First-principles data

- MnNi8Zn3N3 in Pmma: r2SCAN calculated band gap 0.00 eV
- trigonal LiSbTeO$_6$ in P$\bar{3}$1c, trigonal, face: (0 0 1): r2SCAN share of the equilibrium shape on {0001} 64 %
- Zr3N4 in C2/m: r2SCAN volume 13.6 Å³/atom [expt.: Zr3N4 (I-43d): volume = 10.94 Å³/atom (diffraction)]
- orthorhombic Li$_2$Te·2H$_2$O in Cmmm, orthorhombic: HSE06 calculated band gap 3.57 eV
- rhombohedral Mn$_4$MgN$_5$ in R$\bar{3}$m, rhombohedral: r2SCAN volume 9.2 Å³/atom
- rhombohedral CsTiO$_4$H$_3$ in R$\bar{3}$m, rhombohedral: r²SCAN+rVV10 hole self-trapping energy 1.01 eV, depth of the self-trapped hole's level 2.66 eV, depth of the level of a hole self-trapped on O 2.66 eV
- LiScZr2N4 in R-3m: r2SCAN shear modulus 95 GPa, Young's modulus 236 GPa
- tetragonal Cd$_{14}$PbTe$_{16}$ in P$\bar{4}$2m, tetragonal: r²SCAN+rVV10 volume 35.0 Å³/atom
- ZnK₂O₂ in Ibam, no. 72: HSE06 calculated least direct gap 3.72 eV
- BeGa2SiN4 in I-42m: r2SCAN shear modulus 139 GPa, Young's modulus 343 GPa
- hexagonal CaC$_2$ in P6$_3$/mmc, hexagonal: HSE06+D3 magnetic moment 0.00 μB/atom
- LiMg4CoF12 in P21212: r2SCAN (remark: the magnetic order is undecided) largest atomic moment 3.12 μB, magnetisation 0.24 T, lead of parallel spins over the best other order -0.5 meV per magnetic atom